Mg-Au-Zn compound Mg$_{3}$Au$_{2}$Zn [#164], (10-12) surface | r²SCAN | surface formation energy 0.90 J m⁻²
MgIn2S4 [Fd-3m] | HSEsol | calculated E$_{g}$ 2.68 eV
Nb$_{4}$NiGe (niobium nickel germanide) [#124], (3 3 2) surface, NM calculation | r²SCAN | vacuum work function 4.25 eV
Lu-Ag-Sn compound LuAgSn [#189] | r²SCAN | V/N 22.5 Å³/atom
Sc$_{3}$Se$_{4}$ (scandium selenide) [#166] | r²SCAN | V/N 23.6 Å³/atom
Ta-W-Os compound Ta$_{3}$W$_{2}$Os [#65] | r²SCAN | V/N 16.5 Å³/atom
CoRhS$_{4}$ (cobalt rhodium sulfide) [#14] | r²SCAN | crystal density 5.34 g/cm3 | formation energy ΔE$_{cp}$ relative to the most competing phases 6 meV/atom | cohesive energy 4.18 eV per atom | D(E$_{F}$) 0.23 per eV per atom
stannite Cu$_{2}$HgGeTe$_{4}$ [#121] | Boltzmann equation in r²SCAN+rVV10 | wave-like tunneling fraction of the lattice thermal conductivity at 300 K from the Boltzmann transport equation with r2SCAN 3.03 % | r2SCAN+vdW average phonon linewidth-to-frequency ratio at 300 K 2.1 %
Rb$_{2}$VF$_{5}$ (rubidium vanadium fluoride) [#123] | r²SCAN | formation enthalpy -3.21 eV per atom
Sc$_{2}$AgSi$_{2}$ (scandium silver silicide) [#127] | isotropic Eliashberg theory in r²SCAN | superconducting transition temperature from isotropic Eliashberg theory 0.4 K
pyrochlore Nd$_{2}$Pt$_{2}$O$_{7}$, temperature: 300 | Boltzmann equation in PET-OMat, on a structure that the potential relaxed and DFT didn't | off-diagonal fraction κ$_{OD}$/κ$_{L}$ at 300 K (phonon Boltzmann transport, MLFF) 4.97 % | proportion of heat-carrying phonon scattering due to 4-phonon interactions at 300 K (Peierls-Boltzmann equation, machine-learning force field) 11.7 % | phonon mean free path at 50% cumulative lattice thermal conductivity at 300 K (BTE, machine-learning potential) 73.0 nm | lattice thermal conductivity κ$_{a}$ at 300 K (Boltzmann transport, ML potential) 9.68 W/(m K) | κ$_{lat}$ along the b axis at 300 K from the phonon Boltzmann equation with a machine-learned potential 9.68 W/(m K) | c-axis κ$_{lat}$ at 300 K from Boltzmann transport with a machine-learned force field 9.68 W/(m K)
LuSnSbO6 [P21/c] | HSE06 | magnetization M 0.00 μ_B/atom
TiTaSi (titanium tantalum silicide) [#70] | G0W0@r²SCAN | G0W0 quasiparticle lifetime of electrons 2 eV above the Fermi level 5.0 fs | electron inelastic mean free path λ at 2 eV in the G0W0 approximation 1.2 nm | electron inelastic mean free path λ at 5 eV in the G0W0 approximation 0.3 nm | inelastic lifetime τ of 2 eV holes in the G0W0 approximation 5.4 fs | inelastic scattering length of holes at 2 eV in the G0W0 approximation 1.2 nm
CaPdBN [#129] | r²SCAN | V/N 13.5 Å³/atom
La-Cu-Tl compound La$_{2}$Cu$_{2}$Tl [#65], gap: HSE06, wavelength: 248, period: 100, width: 30, height: 150 | PBEsol, with independent particles | index of refraction of the film at 248 nm 1.36 | film extinction coefficient at 248 nm 2.19
LaCuTeS [#14], (1 1 0) surface | r²SCAN | surface formation energy 0.55 J m⁻²
NdScO3 [Pnma] | r²SCAN | G 88 GPa | modulus of elasticity in tension 227 GPa
Li11TiAs5 [Cm] | r²SCAN (remark: without LO-TO splitting) | top zone-centre optical mode 488 cm^-1
CaGa2I6 [R3] | a photodiode's simulation (drift-diffusion, with HSE06's gap and AMSET on r²SCAN's bands) | photodiode cut-off frequency 0.63 GHz | bandwidth × quantum efficiency 0.63 GHz | saturation photocurrent density 29.0 A/cm² | photodiode quantum efficiency (QE) at 355 nm 100 %
SiTeS [#14] | Boltzmann equation in r²SCAN+D4 | wave-like tunneling fraction of the lattice thermal conductivity at 300 K from the Boltzmann transport equation with r2SCAN 2.00 % | average κ$_{L}$ at 300 K (BTE, r2SCAN) 3.26 W/(m K) | r2SCAN+vdW average phonon linewidth-to-frequency ratio at 300 K 0.9 % | lattice contribution to the thermal conductivity along the least conducting axis at 300 K, calculated by solving the BTE with the r²SCAN functional 1.23 W/(m K) | lattice thermal conductivity anisotropy κ$_{max}$/κ$_{min}$ at 300 K (dispersion-corrected r2SCAN) 4.21
neodymium gallium borate (NdGa$_{3}$(BO$_{3}$)$_{4}$) [#155] | r²SCAN with the gap of HSE06, with independent particles | film extinction coefficient at 193 nm 0.00 | index of refraction of the film at 193 nm 2.04
rock salt strontium sulfide | r²SCAN | TDDFT absorption depth at 30.4 nm 41.7 nm | TDDFT absorption depth at 58.4 nm 14.2 nm | TDDFT reflectance at 30.4 nm 0.92 % | TDDFT reflectance at 58.4 nm 2.8 %
CuInGeSe4 [I-4] | HSE06 with spin-orbit coupling, on the junction's k-mesh | calculated band gap of the junction material with spin-orbit coupling 1.63 eV
TlAlF4 [C2/c] | PBE0 | V/N 14.2 Å³/atom [observed: TlAlF4 (P4/mmm): volume 13.87 Å³/atom (diffraction)]